First-principles data

formula, symmetry, system, theory, remark, result, measured
NiNbSi, "P4/nmm, tetragonal", -, r2SCAN, -, density of electronic states g(E) within roughly 0.2 eV on either side of the Fermi level 0.772 states/eV per atom; total-energy difference E − E_Pnma 32.41 meV/atom, -
Ni6FeSb, "P4/mmm, tetragonal", -, PBEsol, -, density of electronic states g(E) within roughly 0.2 eV on either side of the Fermi level 0.738 states/eV per atom; spin polarization near the Fermi level -48.96 %; largest single-site spin moment (m_max) 2.926 μ_B, -
Fe3Mo, "P63/mmc, hexagonal", -, PBEsol, -, density of electronic states g(E) within roughly 0.2 eV on either side of the Fermi level 1.216 states/eV per atom; spin polarization near the Fermi level -20.26 %; largest single-site spin moment (m_max) 0.393 μ_B, -
Pt2Sc3Mg, "P4/mmm, tetragonal", -, r2SCAN, -, density of electronic states g(E) within roughly 0.2 eV on either side of the Fermi level 0.605 states/eV per atom; Hill-averaged shear modulus G_H 46.79 GPa; polycrystalline Young's modulus (Hill) 120.0 GPa; C11 168.1 GPa; C12 89.67 GPa; C13 61.91 GPa, -
PdTa7, "Pm-3, cubic", -, r2SCAN+rVV10, -, density of electronic states g(E) within roughly 0.2 eV on either side of the Fermi level 1.057 states/eV per atom, -
rock-salt americium phosphide, -, -, LDA, -, density of electronic states g(E) within roughly 0.2 eV on either side of the Fermi level 1.645 states/eV per atom; mean Fermi speed 1.606 10⁵ m/s; spin polarization near the Fermi level 96.53 %; largest single-site spin moment (m_max) 5.669 μ_B, -
Sn3PdNi3, "Cm, monoclinic", -, r2SCAN+rVV10, -, density of electronic states g(E) within roughly 0.2 eV on either side of the Fermi level 0.577 states/eV per atom, -
MoPt2-type Ni2V, -, "+4.5% shear, axes [010] and [100]", r2SCAN+rVV10, -, density of electronic states g(E) within roughly 0.2 eV on either side of the Fermi level 0.807 states/eV per atom; mean Fermi speed 3.666 10⁵ m/s; E(ε) − E(0) 10.36 meV/atom; shearing stress 6.686 GPa, -
Zn4NiLu, "F-43m, cubic", lattice parameters set to LuRuZn4 values, r2SCAN, -, density of electronic states g(E) within roughly 0.2 eV on either side of the Fermi level 0.587 states/eV per atom, -
Co4NiAl3, P4mm, +2.25% shear strain between [001] and [100], PBEsol, -, density of electronic states g(E) within roughly 0.2 eV on either side of the Fermi level 0.589 states/eV per atom; spin polarization near the Fermi level -25.96 %; largest single-site spin moment (m_max) 1.757 μ_B; E(ε) − E(0) 2.450 meV/atom; shearing stress 2.981 GPa, -
Ag4Ni5, "I4/mmm, tetragonal", -, WC, -, density of electronic states g(E) within roughly 0.2 eV on either side of the Fermi level 1.309 states/eV per atom; spin polarization near the Fermi level -68.68 %; largest single-site spin moment (m_max) 0.478 μ_B, -
NbTa2ZrHfC5, "Imm2, orthorhombic", biaxially strained by +3% in the (001) plane, LAK, -, density of electronic states g(E) within roughly 0.2 eV on either side of the Fermi level 0.291 states/eV per atom, -
FeCs3S4, "I4/mmm, tetragonal", -, vdW-DF-C09, not the ground state, density of electronic states g(E) within roughly 0.2 eV on either side of the Fermi level 0.731 states/eV per atom; spin polarization near the Fermi level -20.02 %; largest single-site spin moment (m_max) 2.850 μ_B, -
Fe3VZr2, "R-3m, rhombohedral", collinear up-up-down state, WC, -, density of electronic states g(E) within roughly 0.2 eV on either side of the Fermi level 1.156 states/eV per atom; largest single-site spin moment (m_max) 0.001 μ_B, -
SnTaZrSe6, "Cm, monoclinic", lattice parameters set to ZrTaSnS6 values, HSE06, -, density of electronic states g(E) within roughly 0.2 eV on either side of the Fermi level 0.174 states/eV per atom, -
In3PtPd2Ta3, "P-62m, hexagonal", -, LDA, -, density of electronic states g(E) within roughly 0.2 eV on either side of the Fermi level 0.711 states/eV per atom, -
IrPt, Pm-3m, -, r2SCAN, -, density of electronic states g(E) within roughly 0.2 eV on either side of the Fermi level 1.450 states/eV per atom; mean Fermi speed 3.812 10⁵ m/s; total-energy difference E − E_I41/amd 344.6 meV/atom, -
NiCoHfSi3, "R3m, rhombohedral", biaxially strained by +1% in the (0001) plane, vdW-DF, -, density of electronic states g(E) within roughly 0.2 eV on either side of the Fermi level 0.359 states/eV per atom, -
C15 uranium dialuminide, -, +3% uniaxial deformation along [001], PBEsol+SOC, -, density of electronic states g(E) within roughly 0.2 eV on either side of the Fermi level 1.862 states/eV per atom; largest single-site spin moment (m_max) 1.846 μ_B; largest single-atom μ_orb (magnitude) 1.694 μ_B, -
L10 RhV, -, -, LDA, -, density of electronic states g(E) within roughly 0.2 eV on either side of the Fermi level 1.113 states/eV per atom; mean Fermi speed 4.323 10⁵ m/s, -
Ni2In, Fd-3m, -, r2SCAN, -, density of electronic states g(E) within roughly 0.2 eV on either side of the Fermi level 1.185 states/eV per atom; total-energy difference E − E_P63/mmc 1.96 meV/atom, -
L10 iron platinum, "P4/mmm, tetragonal", "+4.5% shear, axes [110] and [001]", TM, -, density of electronic states g(E) within roughly 0.2 eV on either side of the Fermi level 0.614 states/eV per atom; mean Fermi speed 5.312 10⁵ m/s; spin polarization near the Fermi level -39.07 %; largest single-site spin moment (m_max) 2.938 μ_B; E(ε) − E(0) 10.97 meV/atom; shearing stress 5.779 GPa, "FePt (P4/mmm): ordered moment 2.8 μB (for Fe, by neutron diffraction, on a bulk sample)"
NiPt, Pmma, -, MS1, -, density of electronic states g(E) within roughly 0.2 eV on either side of the Fermi level 0.629 states/eV per atom; mean Fermi speed 4.065 10⁵ m/s; spin polarization near the Fermi level -34.41 %; largest single-site spin moment (m_max) 1.142 μ_B, "Ni0.5Pt0.5 (alloy, Fm-3m): ordered moment 0.28 μB (for Ni, magnetic diffuse neutron scattering)"
Zr2Hf2CN3, "P3m1, trigonal", biaxially strained by -1.5% in the (0001) plane, PBEsol, -, density of electronic states g(E) within roughly 0.2 eV on either side of the Fermi level 0.262 states/eV per atom; E(ε) − E(0) 10.41 meV/atom; mean in-plane stress σ_∥ (positive = tensile) -9.532 GPa, -
Co4NbGe5, "P4/mmm, tetragonal", -, r2SCAN, -, density of electronic states g(E) within roughly 0.2 eV on either side of the Fermi level 0.427 states/eV per atom; spin polarization near the Fermi level 3.94 %; largest single-site spin moment (m_max) 0.987 μ_B, -
beta-ditantalum nitride, -, "+2.4% [1-100] uniaxial strain, lateral dimensions fixed", HSE06, -, density of electronic states g(E) within roughly 0.2 eV on either side of the Fermi level 0.274 states/eV per atom; E(ε) − E(0) 11.59 meV/atom; uniaxial stress σ (positive in tension) 11.66 GPa, -
Cr2B3, "Cmcm, orthorhombic", +0.5% uniaxial deformation along [010], BEEF-vdW, -, density of electronic states g(E) within roughly 0.2 eV on either side of the Fermi level 0.664 states/eV per atom; E(ε) − E(0) 0.255 meV/atom; uniaxial stress σ (positive in tension) 2.594 GPa, -
CdSn3S4, "Pm-3m, cubic", -, PBEsol, -, density of electronic states g(E) within roughly 0.2 eV on either side of the Fermi level 0.161 states/eV per atom, -
NiCe, "Cmcm, orthorhombic", -, r2SCAN, -, density of electronic states g(E) within roughly 0.2 eV on either side of the Fermi level 2.012 states/eV per atom; mean Fermi speed 1.652 10⁵ m/s, -
Cd3Ir4Fe, "P4/mmm, tetragonal", -, PBEsol, -, density of electronic states g(E) within roughly 0.2 eV on either side of the Fermi level 0.791 states/eV per atom; spin polarization near the Fermi level 24.26 %; Hill-averaged shear modulus G_H 57.46 GPa; polycrystalline Young's modulus (Hill) 157.6 GPa; C11 319.5 GPa; C12 101.4 GPa, -
W4Ti, "I4/m, tetragonal", -, vdW-DF-cx, -, density of electronic states g(E) within roughly 0.2 eV on either side of the Fermi level 0.548 states/eV per atom, -
PdCoSi4, "R-3m, rhombohedral", lattice parameters set to RuPdSi4 values, SCAN+rVV10, -, density of electronic states g(E) within roughly 0.2 eV on either side of the Fermi level 0.189 states/eV per atom, -